Computed values

Compound & Symmetry & Theory & V/N [Å³ per atom] & lab value \\
\hline
cubic SrF2 & Fm-3m & PET-MAD-S 1.6 (machine-learned potential) & 16.2 & volume = 16.26 Å³/atom (diffraction) \\
monoclinic NbTiGe$_{2}$Si$_{2}$ & C2, No. 5 & MACE-MPA-0 (machine-learned potential) & 15.3 & - \\